How well do first-principles methods describe KMnAs (P4/nmm)?

Lattice constant c: measured: 7.791 Å (neutron powder diffraction) | calculated: PBEsol 8.016 Å
Lattice constant a: measured: 4.391 Å (neutron powder diffraction); 4.382 Å (powder, 14 K, neutron diffraction) | calculated: PBEsol 4.175 Å